Q: What does hybrid DFT (HSE06) give for HgBeSe<sub>2</sub> (I-42d)?
A: The calculated direct gap E<sub>g</sub>^dir is 1.90 eV and the calculated energy gap including spin-orbit interaction is 1.80 eV.

Task: estimate the DFT (r2SCAN) result for CaB6 (Pm-3m).
Answer: shear modulus G 92 GPa and elastic modulus (E) 231 GPa
In the lab, it shows a Young's modulus of 451.11 GPa (293 K).

Task: estimate the DFT (LDA) result for the AcSn<sub>3</sub>(331) surface (Pm-3m).
Answer: WF 3.70 eV

Q: What does HSE06 with spin-orbit coupling give for Tl<sub>2</sub>ZnO<sub>2</sub> (P3m1)?
A: The HSE06+SOC band gap indirectness (E<sub>dir</sub> − E<sub>g</sub>) is 0.20 eV, the valley splitting at the valence band maximum (HSE06) is 85 meV and the proportion of Rashba-type spin texture at the CB edge calculated with HSE06 is 100 %.

Task: estimate the r2SCAN with independent particles and G0W0's gap, at 589 nm result for Mg<sub>2</sub>BeP<sub>2</sub> (P3m1).
Answer: refractive-index anisotropy Δn at 589 nm (when below the direct energy gap) 0.326 and n at 589 nm (for ħω < direct E<sub>g</sub>) 3.02

Q: What does DFT (r2SCAN) give for CaZnSb<sub>2</sub> (I4/mmm)?
A: The bulk modulus is 45 GPa.

Q: What does DFT (r2SCAN) give for Ag<sub>3</sub>GeF<sub>7</sub> (Cm)?
A: The density ρ is 5.73 g/cm^3, the energy above the lowest-energy combination of other phases is 26 meV/atom and the crystal binding energy relative to isolated atoms is 3.56 eV atom⁻¹.

Q: What does hybrid DFT (HSE06) give for SnO2 (Pbcn)?
A: The calculated electronic band gap is 3.08 eV.
Measurements on SnO2 (P42/mnm) find a band gap of 3.6 eV (n-type).

Q: What does DFT (r2SCAN) give for calcite-type scandium borate (temperature: 300)?
A: The κ<sub>ph</sub> ∥ c (300 K, BTE, r2SCAN) is 17.13 W/(m·K).
Measurements on it find a thermal conductivity of 23 W/(m K) (along c, 300 K, absolute steady-state longitudinal heat flow).

Q: What does HSE06+D3 give for AlHTe (Pbca)?
A: The enthalpy of formation is -0.24 eV atom⁻¹.

Q: What does r2SCAN+U give for Li5Cu3Ti4O12 (C2/m) (window: 98 140)?
A: The frequency of the strongest IR mode between 98 and 140 cm⁻¹ is 108 cm-1, the IR intensity of the strongest mode between 98 and 140 cm⁻¹ is 37 km/mol per formula unit, the total IR intensity per unit volume between 98 and 140 cm⁻¹ is 0.16 km/mol per Å³, the strength of the most intense infrared absorption line from 98 to 140 cm⁻¹, normalised to the whole-spectrum total is 0.00 % and the highest Γ-point phonon frequency without LO–TO splitting is 758 cm-1.

Q: What does hybrid DFT (HSE06) give for Cs<sub>2</sub>Ni<sub>3</sub>HfTe<sub>6</sub> (R-3m)?
A: The calculated direct gap E<sub>g</sub>^dir is 1.09 eV and the calculated energy gap including spin-orbit interaction is 0.58 eV.

Task: estimate the the RPA on formation and cohesion (on r2SCAN's orbitals) result for Sr3LaGe4O12 (Im-3m).
Answer: compound formation energy from RPA total energies -2.50 eV atom⁻¹

Q: What does DFT (r2SCAN) give for RbAgH3 (I4/mmm)?
A: The high-frequency dielectric constant ε<sub>∞</sub> (r2SCAN) is 7.40.

Task: estimate the DFT (r2SCAN) result for MgSb<sub>2</sub>O<sub>4</sub> (P4<sub>2</sub>/mbc).
Answer: shear modulus G 24 GPa and elastic modulus (E) 64 GPa

Task: estimate the DFT (r2SCAN) result for the Mg<sub>6</sub>Ga<sub>2</sub>N(111) surface (P4/mmm).
Answer: E<sub>surf</sub> 0.89 J/m²

Task: estimate the r2SCAN+rVV10 result for RuTeSe (P213).
Answer: volume 19.8 Å^3/atom

Task: estimate the DFT (r2SCAN) result for zinc silicate (I-42m).
Answer: maximum electromechanical coupling coefficient k_t² 2.7 %, piezoelectric charge coefficient d<sub>33</sub> along the direction of its maximum 5.2 pC/N, highest longitudinal piezoelectric stress constant 0.54 C m⁻², largest thin-film transverse piezoelectric coefficient e31,f 0.56 C m⁻², g<sub>33</sub>,max 84.0 mV m/N and (e<sub>31</sub>,f²/ε)_max 5.2 GPa

Q: What does DFT (r2SCAN) give for Sr<sub>2</sub>VMoO<sub>6</sub> (P4/mmm)?
A: The density ρ is 5.78 g/cm^3, the energy above the lowest-energy combination of other phases is 13 meV/atom, the crystal binding energy relative to isolated atoms is 5.95 eV atom⁻¹ and the DOS(E<sub>F</sub>) is 0.27 per eV per atom.

Task: estimate the r2SCAN+rVV10 result for LiBaN (Pnma).
Answer: volume 18.2 Å^3/atom

Task: estimate the Boltzmann equation in PET-MAD, on a structure that the potential relaxed and DFT didn't result for PdPtS<sub>2</sub> (P4<sub>2</sub>/m) (temperature: 300).
Answer: mean LTC at 300 K (phonon Boltzmann equation, machine-learned force field) 22.64 W/(m·K), lattice thermal conductivity along the most conductive direction at 300 K from the Boltzmann transport equation with a machine-learned potential 24.38 W/(m·K), phonon thermal conductivity κ<sub>ph</sub> in the direction where it is lowest, from the Boltzmann equation with an ML potential at 300 K 19.18 W/(m·K), ratio of κ<sub>L</sub> along the most conductive direction to that along the least conductive at 300 K (Boltzmann transport, ML interatomic potential) 1.27, κ<sub>L</sub>,avg (300 K, isotopically pure, BTE, MLIP) 24.55 W/(m·K) and mode-averaged relative phonon linewidth ⟨Γ/ω⟩ (MLFF + BTE, 300 K) 0.25 %

Task: estimate the DFT (r2SCAN) result for Ca<sub>3</sub>WN<sub>3</sub> (Cmcm).
Answer: transport spin polarisation P<sub>t</sub> (negative for minority spin) 34 %, minimum directional plasma frequency 1.21 eV, highest Drude plasma frequency along any direction 2.42 eV, ρ × λ 42.5 10⁻¹⁶ Ω m², ρ × λ (best axis) 25.7 10⁻¹⁶ Ω m² and worst-axis ρλ product 66.8 10⁻¹⁶ Ω m²

Task: estimate the AMSET without the carriers' screening of phonons (r2SCAN's bands fitted to HSE06's, with spin-orbit coupling) result for HgAs<sub>2</sub> (P4<sub>3</sub>2<sub>1</sub>2) (temperature: 600, bands: hse06, carriers: electrons, doping: 19).
Answer: polar optical phonon scattering rate of electrons in the pure crystal at 600 K 47.0 per ps and S (AMSET, n<sub>e</sub> = 10¹⁹ cm⁻³, T = 600 K) -302 uV/K

Q: What does DFT (r2SCAN) give for La<sub>12</sub>Ni<sub>5</sub>Bi (Immm)?
A: The density ρ is 6.80 g/cm^3, the energy above the lowest-energy combination of other phases is 16 meV/atom, the crystal binding energy relative to isolated atoms is 4.36 eV atom⁻¹ and the DOS(E<sub>F</sub>) is 0.91 per eV per atom.

Task: estimate the DFT (PBEsol) result for the (0001) surface of RuPt (P-6m2).
Answer: E<sub>surf</sub> 2.36 J/m²

Task: estimate the DFT (r2SCAN) result for Sr<sub>3</sub>SnO<sub>4</sub> (I-43m).
Answer: volume 17.2 Å^3/atom

Q: What does DFT (r2SCAN) give for CuBe<sub>2</sub>GaTe<sub>4</sub> (I-4)?
A: The bulk modulus is 57 GPa.

Q: What does r2SCAN+rVV10, without spin-orbit coupling, averaged at 300 K, over all directions give for Co<sub>4</sub>Sb<sub>9</sub>As<sub>3</sub> (R3)?
A: The ⟨m<sub>h</sub>*⟩ is 0.12 m_e.

Task: estimate the r2SCAN+rVV10 with independent particles and HSE06's gap, at long wavelengths result for Mn<sub>2</sub>ZnAl<sub>6</sub>Sb<sub>6</sub>Te<sub>3</sub> (R3) (gap: HSE06, wavelength: 248, thickness: 500).
Answer: independent-particle refractive index in the long-wavelength limit 2.98 and IPA birefringence Δn(0) in the static limit 0.003

Task: estimate the r2SCAN+rVV10 result for the germylrubidium(11-20) surface (R3m).
Answer: E<sub>vac</sub> − E<sub>VBM</sub> 4.38 eV

Task: estimate the Boltzmann equation in PET-OMat, on a structure that the potential relaxed and DFT didn't result for NiGeO<sub>3</sub> (C2/c) (temperature: 300) (remark: without scattering by spins).
Answer: mean LTC at 300 K (phonon Boltzmann equation, machine-learned force field) 10.24 W/(m·K), lattice thermal conductivity along the most conductive direction at 300 K from the Boltzmann transport equation with a machine-learned potential 14.24 W/(m·K), phonon thermal conductivity κ<sub>ph</sub> in the direction where it is lowest, from the Boltzmann equation with an ML potential at 300 K 8.10 W/(m·K), ratio of κ<sub>L</sub> along the most conductive direction to that along the least conductive at 300 K (Boltzmann transport, ML interatomic potential) 1.76, κ<sub>L</sub>,avg (300 K, isotopically pure, BTE, MLIP) 10.42 W/(m·K) and 300 K lattice thermal conductivity (LTC) along a from the Peierls–Boltzmann equation using a machine-learned potential 8.45 W/(m·K)

Q: What does DD-RSH-CAM with spin-orbit coupling give for Si<sub>3</sub>As<sub>4</sub> (I-42m)?
A: The calculated difference between the lowest direct and fundamental band gaps (E<sub>dir</sub> − E<sub>g</sub>) in DD-RSH-CAM is 0.51 eV.